La2InGa3Al4 (Amm2), +1.6% uniaxial strain along [001]
functional: r2SCAN
V/N: 21 Å^3/atom

Cu2Au7 (P-31m)
functional: r2SCAN
average DOS within approximately ±0.4 eV of the Fermi level: 0.261 states/eV per atom
highest phonon frequency at q = 0 for the cell used in the calculation: 171.8 cm-1

Sc2Se2O6ClF (Pm)
functional: r2SCAN
V/N: 17 Å^3/atom

Ti2Ni (I4/mmm), +2.4% biaxial strain in the (001) plane
functional: LDA
remark: without LO-TO splitting
highest Γ-point phonon frequency: 328 cm-1

calcium indate (Cmcm), +1.5% biaxial strain in the (100) plane
functional: PBEsol
total energy per atom referenced to zero strain: 5.372 meV per atom
average in-plane stress (tensile positive): 4.480 GPa

In4NSbPAs (Cm), +1.5% uniaxial strain along [010]
functional: PBEsol
total energy per atom referenced to zero strain: 0.892 meV per atom
σ (uniaxial, tension positive): 0.839 GPa

SrMg2H6 (P4/mmm)
functional: MACE-MPA-0 (machine-learned potential)
lowest optical phonon frequency at Γ (imaginary shown as negative): 143.1 cm-1

Hf2TaVS4Se4 (C2/m)
functional: optB86b-vdW
remark: doubtful: it includes the strain energy of another functional's geometry
ΔE_mix vs. P2/m HfTaS2Se2 and P2/m HfVS2Se2: -7.450 meV per atom

TiTaO4 (I4_1md)
functional: r2SCAN
a-axis lattice constant: 6.664 Å
c-axis length: 6.123 Å
crystallographic density D_x: 7.153 g cm⁻³
mean distance to the closest neighbouring atom: 1.970 Å
mean separation ⟨d⟩ between titanium and its 6 closest neighbors: 2.049 Å

WN (Pnma)
functional: HSE06
average DOS within approximately ±0.2 eV of the Fermi level: 0.295 states/eV per atom

Cu3PTe4 (P-43m)
functional: PBEsol
E_f: 0.0 eV atom⁻¹

La3YSe6 (P3m1)
functional: MACE-MPA-0 (machine-learned potential)
isotropic shear modulus μ (Hill approximation): 14.62 GPa
VRH Young's modulus: 40.10 GPa
C11: 76.32 GPa
C12: 51.11 GPa
C13: 43.61 GPa
C33: 53.28 GPa

NbIn (P2_1/m)
functional: rMS-RPBEl
V/N: 20 Å^3/atom

CsRbO2Cl (Cm)
functional: r2SCAN
average DOS within approximately ±0.2 eV of the Fermi level: 1.836 states/eV per atom

KBaBO3 (C2/m)
functional: OFR2
V/N: 15 Å^3/atom

Fr2AsOClF4 (I4mm)
functional: r2SCAN+D3(BJ)
remark: doubtful: it includes the strain energy of another functional's geometry
ΔE_mix vs. I4mm Fr2AsOF5 and I4mm Fr2AsOCl5: 31.14 meV per atom

silver indium sulfide (P-4m2)
functional: HSEsol
V/N: 24 Å^3/atom
lab value: AgInS2 (R-3m): volume 19.76 Å³/atom (diffraction)

Al2PSb (R3m), at 4 GPa
functional: r2SCAN
V/N: 23 Å^3/atom

SnPt2S4Se2 (P3m1), +1.5% uniaxial strain along [1-100]
functional: r2SCAN+D3(BJ)
V/N: 21 Å^3/atom

zirconium disulfide (R-3m)
functional: vdW-DF-cx
V/N: 23 Å^3/atom

Ga2AlPSb2 (Imm2)
functional: TASK
direction-averaged hole mass m_h (harmonic mean): 0.182 mₑ

ditantalum silicide (I4/mcm), +1.2% uniaxial strain along [100]
functional: PBEsol
average DOS within approximately ±0.2 eV of the Fermi level: 0.559 states/eV per atom
total energy per atom referenced to zero strain: 1.573 meV per atom
σ (uniaxial, tension positive): 2.805 GPa

chromium monocarbide (Fm-3m), -0.8% biaxial strain in the (110) plane
functional: HSE06
remark: without LO-TO splitting
highest Γ-point phonon frequency: 432 cm-1

wurtz-stannite AgCd2GaSe4
functional: HISS
calculated energy gap: 2.0 eV
lab value: band gap 1.7 eV (293 K, optical absorption edge)